{"compound": "TaNbO5", "space_group": "Cmcm", "method": "optB86b-vdW+U", "computed band gap Eg [eV]": 1.33}
{"compound": "orthorhombic Ga₂B₂N₃As", "space_group": "Pmm2", "system": "at 2 GPa", "method": "PBE0", "computed band gap Eg [eV]": 2.85}
{"compound": "orthorhombic ScSr₂TaO₆", "space_group": "Pmm2", "system": "+0.5% uniaxial strain along [100]", "method": "SCAN", "computed band gap Eg [eV]": 1.73}
{"compound": "Na2O", "space_group": "Fm-3m", "system": "+2.4% uniaxial strain along [111], other dimensions held", "method": "GW (G0W0 from PBE)", "computed band gap Eg [eV]": 3.32}
{"compound": "chair graphane (CH)", "method": "HSE06@PBE", "computed band gap Eg [eV]": 4.78}
{"compound": "ScPb2TaO6", "space_group": "Amm2", "method": "vdW-DF", "computed band gap Eg [eV]": 2.87}
{"compound": "hexagonal PtMoS₄", "space_group": "P-6m2", "method": "PBE+D3(BJ)", "computed band gap Eg [eV]": 0.00}
{"compound": "tetragonal ordered PbZr₀.₅Ti₀.₅O₃", "space_group": "P4/mmm", "system": "started as Pmmm", "method": "hybrid DFT (HSE06)", "computed band gap Eg [eV]": 2.89}
{"compound": "Sc3Al2InN6", "space_group": "P1", "system": "P1 order", "method": "PBE0", "computed band gap Eg [eV]": 3.35}
{"compound": "TiSnS4", "system": "sheet, +1% biaxial strain in its plane", "method": "DFT-PBE", "remark": "doubtful: the gap is so narrow that the bands may be crossed or inverted", "computed band gap Eg [eV]": 0.14}
{"compound": "rhombohedral HfGe₄SiN₈", "space_group": "R3m", "method": "SCAN", "computed band gap Eg [eV]": 2.27}
{"compound": "rhombohedral NaInSe₂", "space_group": "R-3m", "system": "-1.2% uniaxial strain along [1-100]", "method": "HSE06@PBE", "computed band gap Eg [eV]": 1.73}
{"compound": "trigonal ordered In₀.₅Al₀.₅N", "space_group": "P3m1", "system": "+3% uniaxial strain along [0001]", "method": "GW (G0W0 from PBE)", "computed band gap Eg [eV]": 1.03, "observed": "In0.5Al0.5N (alloy, wurtzite, P63mc): optical gap 2.56 eV (film, sputtered on sapphire, degenerate n-type 10^20-10^21 cm-3, Burstein-Moss shifted)"}
{"compound": "orthorhombic CdGeO₂Cl₂", "space_group": "Pmm2", "method": "optB88-vdW", "computed band gap Eg [eV]": 0.75}
{"compound": "rhombohedral TiMoCN", "space_group": "R3m", "method": "DFT (LDA)", "computed band gap Eg [eV]": 0.00}
{"compound": "monoclinic Sn₃PtS₆Se₂", "space_group": "Cm", "method": "GLLB-SC", "computed band gap Eg [eV]": 1.31}
{"compound": "Hf2TiS6", "system": "sheet, +0.5% biaxial strain in its plane", "method": "vdW-DF", "computed band gap Eg [eV]": 0.71}
{"compound": "trigonal CaZn₂P₂", "space_group": "P-3m1", "system": "-2% biaxial strain in the (0001) plane", "method": "PBEsol+D3(BJ)", "computed band gap Eg [eV]": 0.70}
{"compound": "orthorhombic Pb₂LaNbO₆", "space_group": "Pmm2", "method": "PBE0@PBE", "computed band gap Eg [eV]": 3.58}
{"compound": "monoclinic ordered W₀.₅Mo₀.₅P₁.₅Sb₀.₅", "space_group": "Cm", "method": "WC", "computed band gap Eg [eV]": 0.00}
{"compound": "α-AlF₃", "space_group": "R-3c", "method": "PBE0@PBE", "computed band gap Eg [eV]": 10.70, "observed": "band gap 11.0 eV (approximate value)"}
{"compound": "tetragonal LiGaO₂", "space_group": "P4₁2₁2", "method": "DFT (LDA)", "computed band gap Eg [eV]": 3.31, "observed": "LiGaO2 (Pna21): optical gap 5.6 eV (at an unstated temperature, on a sample made by ion exchange)"}
{"compound": "Mo2SSe3", "system": "sheet, +0.8% biaxial strain in its plane", "method": "GLLB-SC", "computed band gap Eg [eV]": 1.92}
{"compound": "PbO", "system": "two-dimensional structure", "method": "hybrid DFT (HSE06)", "computed band gap Eg [eV]": 3.66}